HSE06 gives chalcopyrite CuGaSe2 (I-42d) an a of 5.647 Å, a c of 11.11 Å, a volumetric mass density of 5.459 g cm⁻³, a mean NN distance of 2.430 Å and a mean separation ⟨d⟩ between copper and its 4 closest neighbors of 2.437 Å. Experimentally, it has a = 5.618 Å and a density of 5.57 g/cm³ (chalcopyrite, 298 K).
rVV10 predicts that tetragonal Bi2OS2 (P4/nmm) has an a of 4.009 Å and a c of 14.15 Å. As measured, it has a = 3.961, c = 13.808 Å (powder XRD).
HSE06 predicts that Bi_Se in tetragonal GeSe2 (I-42d) (1/32 substitution) has an a of 6.005 Å, a c of 9.619 Å, a mean distance between the dopant and its 2 nearest neighbours of 2.724 Å and a relative change in volume per atom of 0.809 %.
r2SCAN predicts that Sn_Al in cubic AlCu3Te4 (P-43m) (1/4 substitution) has an a of 5.851 Å, a mean distance between the dopant and its 10 nearest neighbours of 2.895 Å and a relative change in volume per atom of 1.131 %.
HSE06 gives tetragonal KN3 (I4/mcm) an a of 6.156 Å, a c of 7.175 Å, a volumetric mass density of 1.982 g cm⁻³, a mean NN distance of 1.629 Å and a mean separation ⟨d⟩ between potassium and its 8 closest neighbors of 2.993 Å. Experimentally, it has a = 6.113 Å (diffraction) and a density of 2.038 g/cm³.
r2SCAN predicts that Ag_Mo in cubic MoV2Ti (F-43m) (doped with 25% silver) has an a of 6.165 Å, a mean distance between the dopant and its 8 nearest neighbours of 2.734 Å and a relative change in volume per atom of 0.610 %.
r2SCAN predicts that tetragonal Bi2La2Cs2S (I4/mmm) has an a of 5.619 Å, a c of 19.62 Å, a volumetric mass density of 5.327 g cm⁻³, a mean NN distance of 3.236 Å and a mean separation ⟨d⟩ between sulfur and its 4 closest neighbors of 2.809 Å.
r2SCAN gives Ra substituting for Rb in Rb2Cu2ZrS4 (P-1) (1 in 6) an a of 3.831 Å, a b-axis lattice constant of 7.324 Å, a c of 7.662 Å, a mean distance between the dopant and its 13 nearest neighbours of 3.503 Å and a relative change in volume per atom of -0.428 %.
r2SCAN gives O_N (next to 6 Nb) in hexagonal Nb3Ta2HfN6 (P-6m2) (1/24 substitution) an a of 2.983 Å, a c of 16.80 Å, a mean distance between the dopant and its 6 nearest neighbours of 2.251 Å and a relative change in volume per atom of 0.161 %.
r2SCAN gives Mn_Fe in B2 FeSi (1/16 substitution) an a of 2.727 Å, a mean distance between the dopant and its 8 nearest neighbours of 2.349 Å and a relative change in volume per atom of -0.061 %.
r2SCAN predicts that cubic CoBaKH6 (F-43m) has an a of 7.811 Å.
r2SCAN predicts that Bi_Sb (5-fold site) in tetragonal Pd4MgSr2Sb3 (P-4m2) (doped with 16.7% bismuth) has an a of 4.609 Å, a c of 10.87 Å, a mean distance between the dopant and its 5 nearest neighbours of 2.787 Å and a relative change in volume per atom of 1.185 %.
r2SCAN predicts that Ba substituting for Sr (18-fold site) in Sr5InAl8 (R-3m) (1 in 20) has an a of 5.896 Å, a c of 36.06 Å, a mean distance between the dopant and its 18 nearest neighbours of 3.848 Å and a relative change in volume per atom of 0.471 %.
r2SCAN predicts that Ni_Co in cubic CoRhV6 (Pm-3) (1/4 substitution) has an a of 4.688 Å, a mean distance between the dopant and its 12 nearest neighbours of 2.626 Å and a relative change in volume per atom of 0.144 %.
r²SCAN+D3(BJ) gives trigonal Hf3SSeTe4 (P3m1) an a of 3.875 Å and a c of 19.68 Å.
r2SCAN gives monoclinic Pd2Ca2Ge (C2/c) an a of 9.709 Å, a b-axis lattice constant of 5.618 Å, a c of 7.954 Å, a volumetric mass density of 5.733 g cm⁻³, a mean NN distance of 2.732 Å and a conventional-cell β of 102.5 °.